Calculated properties

[r2SCAN+rVV10] triclinic gold(II) sulfate [P-1], for T = 300 K: lattice contribution to the thermal conductivity parallel to a = 3.8 W m⁻¹ K⁻¹, lattice thermal conductivity along [010] = 1.3 W m⁻¹ K⁻¹, κ_lat (c axis) = 2.5 W m⁻¹ K⁻¹
[r2SCAN] monoclinic SrK₂P₂O₆ [C2/m], for T = 300 K: κL = 1.9 W m⁻¹ K⁻¹, monoisotopic lattice thermal conductivity = 1.9 W m⁻¹ K⁻¹, phonon thermal conductivity for a grain size of 100 nm = 1.7 W m⁻¹ K⁻¹, thermal diffusivity due to phonons = 0.99 mm²/s, specific-heat-weighted anharmonic phonon linewidth in percent of frequency = 3.3
[r2SCAN] rhombohedral barium carbonate [R3m], for T = 300 K: lattice contribution to the thermal conductivity parallel to a = 3.5 W m⁻¹ K⁻¹, lattice thermal conductivity along [010] = 3.5 W m⁻¹ K⁻¹, κ_lat (c axis) = 2.5 W m⁻¹ K⁻¹ [observed: BaCO3 (Pnma): thermal conductivity 2.3 W/(m K) (polycrystal, 99% dense, 308 K, steady state)]
[r2SCAN+U] rhombohedral chromium(III) sulfate [R-3], for T = 600 K: κL = 1.8 W m⁻¹ K⁻¹, monoisotopic lattice thermal conductivity = 1.8 W m⁻¹ K⁻¹, phonon thermal conductivity for a grain size of 100 nm = 1.7 W m⁻¹ K⁻¹, thermal diffusivity due to phonons = 0.64 mm²/s, specific-heat-weighted anharmonic phonon linewidth in percent of frequency = 3.4
[r2SCAN+rVV10] monoclinic PdS₂O₈ [C2/m], for T = 600 K: κL = 3.1 W m⁻¹ K⁻¹, monoisotopic lattice thermal conductivity = 3.1 W m⁻¹ K⁻¹, phonon thermal conductivity for a grain size of 100 nm = 2.7 W m⁻¹ K⁻¹, thermal diffusivity due to phonons = 1.1 mm²/s, specific-heat-weighted anharmonic phonon linewidth in percent of frequency = 2.6
[r2SCAN] CaO3 [Aea2], at 300 K: lattice contribution to the thermal conductivity parallel to a = 3.9 W m⁻¹ K⁻¹, lattice thermal conductivity along [010] = 4.2 W m⁻¹ K⁻¹, κ_lat (c axis) = 3.4 W m⁻¹ K⁻¹
[r2SCAN] cubic calcium nitride [Ia-3], for T = 300 K: κL = 6.8 W m⁻¹ K⁻¹, phonon thermal conductivity for a grain size of 100 nm = 4.3 W m⁻¹ K⁻¹, thermal diffusivity due to phonons = 3.6 mm²/s
[r2SCAN+U] triclinic Mo₂Si₄O₂₃P₄ [P-1], for T = 300 K: lattice contribution to the thermal conductivity parallel to a = 3.8 W m⁻¹ K⁻¹, lattice thermal conductivity along [010] = 1.5 W m⁻¹ K⁻¹, κ_lat (c axis) = 1.9 W m⁻¹ K⁻¹
[r2SCAN] Si [Ia-3], at 300 K (remark: metallic, and in good metals electrons carry most of the heat; the lattice part leaves out scattering by electrons, so may be too high): κL = 35 W m⁻¹ K⁻¹, thermal diffusivity due to phonons = 19 mm²/s [observed: thermal conductivity 20 W/(m K) (polycrystal, 300 K, measured total)]
[r2SCAN] monoclinic ordered Ba₀.₅Sr₀.₅CO₃ [C2/c], for T = 300 K: κL = 1.5 W m⁻¹ K⁻¹, monoisotopic lattice thermal conductivity = 1.6 W m⁻¹ K⁻¹, phonon thermal conductivity for a grain size of 100 nm = 1.3 W m⁻¹ K⁻¹, thermal diffusivity due to phonons = 0.82 mm²/s, specific-heat-weighted anharmonic phonon linewidth in percent of frequency = 4.0
[r2SCAN] orthorhombic CaLaO₄B [Pnma], for T = 300 K: κL = 1.9 W m⁻¹ K⁻¹, monoisotopic lattice thermal conductivity = 1.9 W m⁻¹ K⁻¹, phonon thermal conductivity for a grain size of 100 nm = 1.5 W m⁻¹ K⁻¹, thermal diffusivity due to phonons = 0.90 mm²/s
[r2SCAN] CuMgP4O12 [C2/c], at 300 K: κL = 2.4 W m⁻¹ K⁻¹, monoisotopic lattice thermal conductivity = 2.4 W m⁻¹ K⁻¹, thermal diffusivity due to phonons = 1.1 mm²/s, specific-heat-weighted anharmonic phonon linewidth in percent of frequency = 2.2
[r2SCAN] VSbO5 [C2/c], at 300 K: lattice contribution to the thermal conductivity parallel to a = 4.8 W m⁻¹ K⁻¹, lattice thermal conductivity along [010] = 3.8 W m⁻¹ K⁻¹, κ_lat (c axis) = 6.3 W m⁻¹ K⁻¹
[r2SCAN] CsNp(PO4)2 [P-3], at 300 K: lattice contribution to the thermal conductivity parallel to a = 1.6 W m⁻¹ K⁻¹, lattice thermal conductivity along [010] = 1.6 W m⁻¹ K⁻¹
[r2SCAN] monoclinic Na₃ScB₂O₆ [P2₁/c], for T = 300 K: κ_lat (c axis) = 1.1 W m⁻¹ K⁻¹
[r2SCAN] monoclinic calcium acid pyrophosphate [C2/c], for T = 300 K: κL = 3.6 W m⁻¹ K⁻¹, monoisotopic lattice thermal conductivity = 3.6 W m⁻¹ K⁻¹, phonon thermal conductivity for a grain size of 100 nm = 2.7 W m⁻¹ K⁻¹, thermal diffusivity due to phonons = 1.8 mm²/s, specific-heat-weighted anharmonic phonon linewidth in percent of frequency = 2.1
[r2SCAN] K2CdP2O7 [C2/c], at 300 K: lattice contribution to the thermal conductivity parallel to a = 1.5 W m⁻¹ K⁻¹, lattice thermal conductivity along [010] = 1.5 W m⁻¹ K⁻¹
[r2SCAN+rVV10] trigonal magnesium fluorosulfate [P-3], for T = 300 K: lattice contribution to the thermal conductivity parallel to a = 3.1 W m⁻¹ K⁻¹, lattice thermal conductivity along [010] = 3.1 W m⁻¹ K⁻¹, κ_lat (c axis) = 0.95 W m⁻¹ K⁻¹
[r2SCAN+rVV10] tetragonal C₈H₄CuN₄NiS₄ [P4₂/mmc], for T = 300 K: κ_lat (c axis) = 1.2 W m⁻¹ K⁻¹
[r2SCAN+U] orthorhombic rubidium vanadyl phosphate [P2₁2₁2₁], for T = 300 K: lattice contribution to the thermal conductivity parallel to a = 1.3 W m⁻¹ K⁻¹
[r2SCAN] GaNb3(PO4)6 [R3], at 300 K: κL = 1.8 W m⁻¹ K⁻¹, monoisotopic lattice thermal conductivity = 1.8 W m⁻¹ K⁻¹, phonon thermal conductivity for a grain size of 100 nm = 1.6 W m⁻¹ K⁻¹, thermal diffusivity due to phonons = 0.92 mm²/s, specific-heat-weighted anharmonic phonon linewidth in percent of frequency = 2.7
[r2SCAN] o-phosphorus pentoxide, for T = 300 K: lattice contribution to the thermal conductivity parallel to a = 6.7 W m⁻¹ K⁻¹, lattice thermal conductivity along [010] = 4.8 W m⁻¹ K⁻¹, κ_lat (c axis) = 3.1 W m⁻¹ K⁻¹
[r2SCAN] rhombohedral RbZn₂BO₃Br₂ [R32], for T = 300 K: κL = 1.1 W m⁻¹ K⁻¹, monoisotopic lattice thermal conductivity = 1.1 W m⁻¹ K⁻¹, phonon thermal conductivity for a grain size of 100 nm = 0.99 W m⁻¹ K⁻¹, thermal diffusivity due to phonons = 0.79 mm²/s, specific-heat-weighted anharmonic phonon linewidth in percent of frequency = 3.6
[r2SCAN] Sr3(BO3)2 [R-3c], at 300 K: κ_lat (c axis) = 1.4 W m⁻¹ K⁻¹